{"compound": "Sr5BaO6", "space_group": "C2/m, no. 12", "method": "rigid-ion Morse (force field)", "remark": "without LO-TO splitting", "highest phonon wavenumber at q = 0 (without LO–TO splitting) [cm-1]": 458}
{"compound": "WNiO4", "space_group": "P21/c, no. 14", "method": "PET-OMat-S (machine-learned potential)", "remark": "without LO-TO splitting", "highest phonon wavenumber at q = 0 (without LO–TO splitting) [cm-1]": 869, "experiment": "WNiO4 (monoclinic wolframite, P2/c): highest zone-centre phonon 892 cm⁻¹ (single crystal, 300 K, polarized Raman scattering)"}